DFT results

PBEsol+D3(BJ) gives a (11-20)-oriented surface of ordered Rb2S0.5Se0.5 in R-3m (11.0 Å film) a calculated smallest direct gap of 1.610 eV.
rVV10 gives a freestanding sheet of ordered W0.4Mo0.6S0.8Se1.2 in Cm (2 layers) a calculated smallest direct gap of 1.393 eV.
HSE06 hybrid DFT gives the (100) surface of Ga2AlP2Sb in Imm2 (8.0 Å film) a calculated smallest direct gap of 2.035 eV.
HISS predicts that a (11-20)-oriented surface of ordered Mg0.4Cd0.6S0.8Te0.2 in R3m (8.3 Å film) has a calculated smallest direct gap of 2.860 eV.
HSE06 hybrid DFT gives a (100)-oriented surface of Cd2BeSeTe2 in I-4m2 (10.6 Å film) a calculated smallest direct gap of 2.085 eV.
HSE06 hybrid DFT gives ScKS2 in R-3m a calculated smallest direct gap of 3.713 eV.
TM gives a (100)-oriented surface of ordered In0.8Ga0.2P0.8As0.2 in Imm2 (6.2 Å film) a calculated smallest direct gap of 0.859 eV.
Experimentally, AlAs (F-43m) has a smallest direct gap of 3.14 eV (zincblende, 300 K, transmission). PBEsol+SOC gives cubic AlAs a calculated smallest direct gap of 1.819 eV.
Measurements on bulk GaAs0.5Sb0.5 (alloy, F-43m) find a band gap of 0.81 eV. HISS predicts that the (010) surface of Ga2AsSb in Pmn21 (16.7 Å film) has a calculated smallest direct gap of 1.342 eV.
As measured, MgTe (F-43m) has a band gap of 3.5 eV (quoted in the Experimental column of Table 1). HSEsol predicts that MgTe in R-3m has a calculated smallest direct gap of 2.891 eV.
HSE06 hybrid DFT gives the (100) surface of Ag2Ga2SSe3 in C2 (10.9 Å film) a calculated smallest direct gap of 2.356 eV.
HISS+SOC predicts that a (010)-oriented surface of In3BiS6 in P2_1/m (5.8 Å film) has a calculated smallest direct gap of 1.828 eV.
HSE06 hybrid DFT predicts that a (001)-oriented surface of BaAs2P in C2/m (4.5 Å film) has a calculated smallest direct gap of 0.792 eV.
HSE06 hybrid DFT gives the (010) surface of CdHg4SeTe4 in Imm2 (9.1 Å film) a calculated smallest direct gap of 1.304 eV.
HSE06+D3(BJ) predicts that a freestanding sheet of ordered PtSe1.5Te0.5 in Pm (1 layer) has a calculated smallest direct gap of 1.579 eV.
DFT (PBEsol) predicts that HgSnCs2Br6 in R-3 (remark: doubtful: the gap is so narrow that the bands may be crossed or inverted) has a calculated smallest direct gap of 0.989 eV.
r2SCAN meta-GGA gives the (10-10) surface of KBr3 in R-3m (10.7 Å film) a calculated smallest direct gap of 1.965 eV.
HSE06 hybrid DFT gives Pb2AgClBr4 in C2/m a calculated smallest direct gap of 2.995 eV.
sX-LDA predicts that a (11-20)-oriented surface of PdSrTe in P-6m2 (6.9 Å film) has a calculated smallest direct gap of 0.955 eV.
Experiment gives Bi2Te3 (R-3m) a smallest direct gap of 0.18 eV. HSE06 hybrid DFT predicts that rhombohedral Bi2Te3 in R-3m has a calculated smallest direct gap of 0.796 eV.
TPSS gives TlKCl4 in I4_1/a a calculated smallest direct gap of 2.756 eV.
HSE06 hybrid DFT predicts that a (110)-oriented surface of In2Sc2YN5 in I4/mmm (9.3 Å film) has a calculated smallest direct gap of 1.238 eV.
HISS predicts that the (100) surface of HgZn4S3Se2 in Imm2 (7.9 Å film) has a calculated smallest direct gap of 2.877 eV.
HSE06 hybrid DFT gives a (11-20)-oriented surface of SnPb2STe2 in P3m1 (6.6 Å film) a calculated smallest direct gap of 1.254 eV.